Relaxed structures from a DFT study of Ru on Cd's site in CdS (F-43m)

They can include metastable forms and reference structures, such as a clean host or a free molecule. Learned potentials proposed many of the starting structures, and made any amorphous part.

A periodic cell (Cd26RuS27, net moment 2 μB), relaxed in DD-RSH-CAM with forces of up to 0.10 eV/Å left:
54
Lattice="-8.8163 0 8.8163 0 8.8163 8.8163 -8.8163 8.8163 0" pbc="T T T"
Cd -5.91 5.88 0.032
Ru -8.807 8.8 0.008
Cd -8.773 5.872 2.92
Cd -2.953 5.885 2.942
S -4.407 4.386 4.408
S -7.333 7.345 4.405
S -10.27 10.27 4.387
Cd -8.83 2.96 5.889
Cd -11.764 5.909 5.871
Cd -5.863 5.885 5.873
Cd -0.045 5.873 5.895
Cd -8.809 8.817 5.871
Cd -11.781 11.704 5.861
S -7.345 4.423 7.346
S -4.39 7.349 7.339
S -10.286 7.356 7.349
S -7.336 10.277 7.34
S -10.301 13.162 7.333
S -13.259 10.266 7.366
Cd -11.73 2.953 8.795
Cd -5.9 2.956 8.836
Cd -8.816 5.893 8.816
Cd -2.907 5.881 8.782
Cd -11.767 8.817 8.823
Cd -5.866 8.818 8.809
Cd -8.817 11.735 8.815
S -10.127 16.182 10.147
S -16.225 10.257 10.243
S -10.287 4.423 10.288
S -13.242 7.349 10.294
S -7.345 7.357 10.285
S -10.295 10.278 10.294
S -4.372 10.267 10.268
S -7.331 13.162 10.3
S -13.214 13.251 10.282
Cd -8.805 2.963 11.747
Cd -14.718 8.855 11.739
Cd -11.678 17.609 11.685
Cd -5.87 5.91 11.761
Cd -8.824 8.818 11.761
Cd -5.853 11.705 11.77
Cd -11.757 11.772 11.754
S -10.298 7.346 13.229
S -13.222 10.295 13.227
S -7.362 10.271 13.246
S -16.161 13.251 13.237
S -10.286 13.25 13.215
S -13.224 16.213 13.225
Cd -11.727 8.856 14.714
Cd -14.691 11.772 14.695
Cd -14.772 17.609 14.761
S -10.216 10.25 16.214
S -13.232 13.25 16.169
S -16.321 16.181 16.301

A periodic cell (Cd26RuS27, net moment 4 μB), relaxed in DD-RSH-CAM:
54
Lattice="-8.8163 0 8.8163 0 8.8163 8.8163 -8.8163 8.8163 0" pbc="T T T"
Cd -5.886 5.877 0.007
Ru -8.812 8.807 0.004
Cd -8.803 5.876 2.935
Cd -2.954 5.889 2.949
S -4.407 4.384 4.409
S -7.336 7.348 4.398
S -10.279 10.274 4.399
Cd -8.815 2.949 5.889
Cd -11.759 5.898 5.874
Cd -5.862 5.889 5.867
Cd -0.013 5.878 5.881
Cd -8.809 8.816 5.872
Cd -11.76 11.732 5.877
S -7.339 4.426 7.341
S -4.39 7.348 7.339
S -10.286 7.354 7.349
S -7.337 10.279 7.341
S -10.285 13.204 7.348
S -13.239 10.274 7.353
Cd -11.739 2.947 8.814
Cd -5.891 2.95 8.818
Cd -8.816 5.891 8.816
Cd -2.93 5.879 8.809
Cd -11.766 8.816 8.823
Cd -5.867 8.817 8.808
Cd -8.817 11.743 8.816
S -16.21 10.275 10.242
S -10.236 16.155 10.242
S -10.292 4.425 10.293
S -13.241 7.347 10.295
S -7.345 7.354 10.285
S -10.295 10.279 10.292
S -4.391 10.274 10.281
S -13.23 13.228 10.282
S -7.346 13.203 10.286
Cd -8.819 2.951 11.746
Cd -14.711 8.85 11.741
Cd -11.722 17.622 11.726
Cd -5.874 5.898 11.758
Cd -8.825 8.817 11.76
Cd -5.873 11.732 11.755
Cd -11.756 11.773 11.755
S -10.294 7.348 13.236
S -13.223 10.292 13.226
S -7.353 10.274 13.234
S -16.166 13.227 13.219
S -10.28 13.226 13.232
S -13.224 16.188 13.225
Cd -11.735 8.85 14.71
Cd -14.693 11.773 14.693
Cd -14.727 17.622 14.722
S -10.233 10.27 16.212
S -13.216 13.226 16.169
S -16.21 16.155 16.209

A periodic cell (Cd26RuS27, charge +3, net moment 3 μB), relaxed in DD-RSH-CAM with forces of up to 0.21 eV/Å left:
54
Lattice="-8.8163 0 8.8163 0 8.8163 8.8163 -8.8163 8.8163 0" pbc="T T T"
Cd -3.016 2.985 0.07
Cd -5.831 5.843 0.102
Cd -2.936 5.826 2.934
Cd -3.009 0.116 3.005
Cd -0.081 2.983 3.013
Cd -8.714 5.843 2.987
Cd -5.788 8.7 3.031
S -4.407 4.372 4.41
S -7.342 7.332 4.445
S -10.264 10.254 4.434
Cd -5.814 0.115 5.805
Cd -8.745 2.989 5.794
Cd -0.108 5.84 5.823
Cd -3.03 8.71 5.784
Cd -5.88 5.825 5.883
Cd -11.742 5.889 5.891
Cd -8.808 8.797 5.926
Cd -5.903 11.738 5.897
Cd -11.753 11.753 5.882
S -10.284 7.323 7.348
S -4.44 7.338 7.342
S -7.35 10.275 7.348
S -7.373 4.365 7.369
S -13.203 10.252 7.369
S -10.269 13.207 7.363
Cd -5.81 2.978 8.738
Cd -2.991 5.84 8.709
Ru -8.818 0.056 8.815
Cd -8.819 5.895 8.813
Cd -11.708 8.797 8.823
Cd -5.929 8.8 8.806
Cd -8.816 11.713 8.816
S -10.07 16.387 10.075
S -16.277 9.991 10.176
S -10.263 4.366 10.26
S -13.191 7.333 10.29
S -7.353 7.325 10.279
S -10.285 10.275 10.28
S -4.433 10.257 10.261
S -13.213 13.228 10.281
S -7.362 13.208 10.27
Cd -5.9 5.886 11.732
Cd -8.827 8.8 11.702
Cd -11.736 11.737 11.728
Cd -5.88 11.756 11.75
S -10.29 7.337 13.19
S -13.227 10.303 13.222
S -7.372 10.258 13.197
S -16.165 13.229 13.238
S -10.292 13.233 13.203
S -13.229 16.156 13.22
S -13.244 13.232 16.159
S -10.174 10.005 16.27
S -16.376 16.387 16.378

A periodic cell (Cd26RuS27, charge +3, net moment 1 μB), relaxed in DD-RSH-CAM with forces of up to 0.14 eV/Å left:
54
Lattice="-8.8163 0 8.8163 0 8.8163 8.8163 -8.8163 8.8163 0" pbc="T T T"
Cd -3.009 3 0.096
Cd -5.822 5.816 0.087
Cd -2.952 5.855 2.946
Cd -2.993 0.103 2.995
Cd -0.101 3 3.015
Cd -8.729 5.819 2.998
Cd -5.828 8.712 2.995
S -4.407 4.373 4.409
S -7.359 7.339 4.425
S -10.261 10.256 4.433
Cd -5.829 0.103 5.816
Cd -8.72 3.004 5.793
Cd -0.094 5.815 5.811
Cd -2.99 8.712 5.82
Cd -11.749 5.9 5.887
Cd -5.868 5.854 5.867
Cd -8.81 8.798 5.926
Cd -11.75 11.75 5.883
Cd -5.893 11.729 5.889
S -10.285 7.325 7.348
S -7.346 10.274 7.345
S -7.36 4.404 7.35
S -4.421 7.343 7.356
S -13.208 10.253 7.368
S -10.265 13.204 7.362
Cd -5.814 2.995 8.716
Cd -3 5.813 8.723
Cd -8.819 5.901 8.813
Cd -11.71 8.798 8.821
Cd -5.927 8.8 8.808
Cd -8.816 11.705 8.816
Ru -8.815 17.599 8.818
S -16.363 10.051 10.056
S -10.124 16.366 10.079
S -10.275 4.404 10.28
S -13.214 7.342 10.274
S -7.351 7.325 10.28
S -10.289 10.274 10.284
S -4.428 10.256 10.262
S -13.23 13.211 10.292
S -7.368 13.207 10.269
Cd -5.892 5.899 11.738
Cd -8.826 8.8 11.702
Cd -11.747 11.729 11.736
Cd -5.883 11.754 11.748
S -10.275 7.34 13.204
S -13.224 10.282 13.224
S -7.373 10.259 13.196
S -16.15 13.214 13.223
S -10.306 13.216 13.22
S -13.228 16.17 13.221
S -13.224 13.212 16.15
S -10.084 10.048 16.395
S -16.333 16.365 16.363

A periodic cell (Cd26RuS27, charge +1, net moment 1 μB), relaxed in HSE06:
54
Lattice="-8.8163 0 8.8163 0 8.8163 8.8163 -8.8163 8.8163 0" pbc="T T T"
Cd -2.914 2.903 0.042
Cd -0.047 2.909 2.923
Cd -5.894 2.996 2.926
Cd -5.896 8.773 2.925
Cd -2.991 0.072 2.993
Cd -8.817 5.901 2.951
S -4.411 4.426 4.411
S -7.362 7.353 4.424
S -10.295 10.3 4.445
Cd -5.827 0.06 5.822
Cd -8.776 2.903 5.9
Cd -2.931 2.996 5.896
Cd -11.742 5.86 5.889
Cd -5.881 5.882 5.883
Cd -8.825 8.827 5.899
Cd -2.921 8.772 5.892
Cd -5.878 11.741 5.879
S -10.288 7.338 7.347
S -13.202 10.295 7.343
S -7.355 4.404 7.355
S -4.418 7.354 7.364
S -7.352 10.29 7.354
S -10.266 13.272 7.368
Cd -5.909 2.899 8.78
Cd -14.685 5.901 8.807
Cd -8.819 5.892 8.817
Cd -2.943 5.908 8.822
Cd -11.738 8.826 8.809
Cd -5.899 8.826 8.823
Cd -8.817 11.764 8.815
Ru -8.806 17.5 8.813
S -16.363 10.101 10.116
S -10.282 4.407 10.283
S -7.345 7.337 10.287
S -13.217 7.353 10.271
S -10.279 10.289 10.278
S -4.439 10.299 10.294
S -13.235 13.193 10.265
S -7.367 13.272 10.265
S -10.238 16.352 10.252
Cd -5.888 5.861 11.739
Cd -8.81 8.825 11.733
Cd -11.757 5.883 11.753
Cd -11.753 11.742 11.75
S -10.271 7.351 13.212
S -13.223 10.259 13.224
S -7.341 10.295 13.196
S -16.175 13.191 13.21
S -10.269 13.192 13.236
S -13.221 16.133 13.222
Cd -8.815 5.893 14.673
S -13.21 13.19 16.18
S -16.202 16.32 16.183
S -10.1 10.095 16.353

A periodic cell (Cd26RuS27, charge +1, net moment 1 μB), relaxed in DD-RSH-CAM:
54
Lattice="-8.8163 0 8.8163 0 8.8163 8.8163 -8.8163 8.8163 0" pbc="T T T"
Cd -2.913 2.899 0.034
Cd -0.033 2.899 2.911
Cd -5.895 3.001 2.917
Cd -5.896 8.777 2.918
Cd -2.996 0.059 2.993
Cd -8.831 5.897 2.956
S -4.405 4.427 4.406
S -7.362 7.354 4.416
S -10.29 10.297 4.432
Cd -5.821 0.07 5.822
Cd -8.778 2.904 5.897
Cd -2.915 3.001 5.89
Cd -11.746 5.858 5.89
Cd -5.883 5.882 5.879
Cd -8.824 8.826 5.898
Cd -2.92 8.777 5.896
Cd -5.879 11.742 5.878
S -10.287 7.334 7.343
S -13.189 10.302 7.338
S -7.354 4.4 7.354
S -4.419 7.354 7.362
S -7.353 10.293 7.352
S -10.261 13.282 7.371
Cd -5.897 2.905 8.775
Cd -14.683 5.906 8.803
Cd -8.815 5.892 8.814
Cd -2.956 5.898 8.83
Cd -11.73 8.827 8.807
Cd -5.902 8.826 8.823
Cd -8.817 11.766 8.816
Ru -8.822 17.491 8.825
S -16.345 10.1 10.084
S -10.273 4.397 10.274
S -7.343 7.334 10.289
S -13.211 7.355 10.269
S -10.28 10.294 10.281
S -4.435 10.297 10.291
S -13.24 13.188 10.275
S -7.37 13.282 10.261
S -10.261 16.314 10.264
Cd -11.746 5.881 11.747
Cd -5.892 5.858 11.745
Cd -8.808 8.828 11.731
Cd -11.757 11.74 11.757
S -10.268 7.355 13.214
S -13.225 10.255 13.227
S -7.338 10.301 13.193
S -16.178 13.19 13.213
S -10.277 13.188 13.241
S -13.227 16.128 13.228
Cd -8.804 5.906 14.684
S -13.211 13.189 16.178
S -16.201 16.349 16.2
S -10.084 10.099 16.347

A periodic cell (Cd26RuS27, charge +1, net moment 5 μB), relaxed in DD-RSH-CAM:
54
Lattice="-8.8163 0 8.8163 0 8.8163 8.8163 -8.8163 8.8163 0" pbc="T T T"
Cd -2.944 2.94 0.029
Cd -0.029 2.941 2.943
Cd -5.879 2.969 2.935
Cd -5.869 8.785 2.945
Cd -2.962 0.035 2.959
Cd -8.805 5.871 2.96
S -4.406 4.419 4.407
S -7.359 7.351 4.415
S -10.288 10.281 4.417
Cd -5.856 0.038 5.855
Cd -8.788 2.939 5.872
Cd -2.935 2.969 5.876
Cd -11.748 5.878 5.885
Cd -5.881 5.885 5.879
Cd -8.822 8.825 5.895
Cd -2.946 8.784 5.87
Cd -5.882 11.742 5.881
S -10.285 7.338 7.345
S -13.211 10.283 7.342
S -7.351 4.403 7.351
S -4.416 7.351 7.359
S -7.352 10.286 7.352
S -10.276 13.239 7.356
Cd -5.871 2.941 8.784
Cd -14.672 5.873 8.83
Cd -8.815 5.892 8.814
Cd -2.962 5.871 8.802
Cd -11.734 8.827 8.808
Cd -5.898 8.826 8.821
Cd -8.817 11.762 8.815
Ru -8.814 17.597 8.819
S -16.243 10.195 10.202
S -10.228 16.23 10.226
S -10.278 4.403 10.279
S -7.346 7.338 10.287
S -13.214 7.352 10.273
S -10.28 10.287 10.281
S -4.418 10.281 10.288
S -13.231 13.206 10.288
S -7.356 13.239 10.277
Cd -11.75 5.885 11.749
Cd -5.886 5.879 11.747
Cd -8.81 8.827 11.734
Cd -11.752 11.742 11.751
S -10.272 7.352 13.215
S -13.224 10.272 13.226
S -7.342 10.283 13.213
S -16.161 13.206 13.219
S -10.287 13.205 13.232
S -13.225 16.152 13.226
Cd -8.83 5.873 14.672
S -10.2 10.19 16.25
S -13.218 13.206 16.162
S -16.22 16.231 16.221
